Simulation summary

Formula, Symmetry, System, Theory, Remark, Result, lab value
rhombohedral Sc8ZrN6, "R-3, #148", B interstitial, r²SCAN, -, binding energy of one added B atom 0.61 eV; volume that one added B atom takes up 5.8 Å³; change of the cell's net moment with one B atom added 0.00 μB, -
beta-GaS, P63/mmc, "scheme: MBD-FI, parts: layers", HSE06 without dispersion (on r2SCAN+rVV10's structures), -, exfoliation energy in HSE06 without a dispersion term -2.3 meV/Å², -
tetragonal Rh2CrSn, "I4/mmm, #139", -, r²SCAN, -, largest atomic moment 3.11 μB; magnetisation 0.00 T; size of the spin polarisation at Fermi level 0.00 %; lead of parallel spins over the best other order -123 meV per magnetic atom, -
tetragonal Ag8Mg16Al7AsTe32, "I-42m, #121", -, HSEsol, -, magnetic moment 0.0 μB/atom, -
pyrite-type PdAs2, -, -, r2SCAN+rVV10, -, volume 18 Å³/atom, volume = 17.87 Å³/atom (diffraction)
cubic Cd4Se3S, "P-43m, #215", -, r2SCAN+rVV10, -, density 5.42 g/cm³; energy above competing phases 5 meV/atom; cohesive energy 2.80 eV/atom, -
rhombohedral In3VO6, "R-3, #148", -, r2SCANh, the magnetic order is undecided, largest atomic moment 1.55 μB; magnetisation 0.00 T; lead of parallel spins over the best other order -1 meV per magnetic atom, -
Sc5S6, C2/m, (131) surface, r2SCAN+rVV10, -, surface energy 0.8 J/m2, -
hexagonal CsC2N3, "P6_3/m, #176", -, r²SCAN, -, volume 23 Å³/atom, -
calcite-type GaBO3, R-3c, (10-14) surface, GGA-PBEsol, -, surface energy 0.8 J/m2, -
tetragonal Li3W2N5, "I4_1, #80", -, r²SCAN, -, magnetic moment 0.0 μB/atom, -
monoclinic K2BaOsO6, "P2_1/c, #14", spin polarisation off, r²SCAN, -, density 5.00 g/cm³; cohesive energy 4.67 eV/atom, -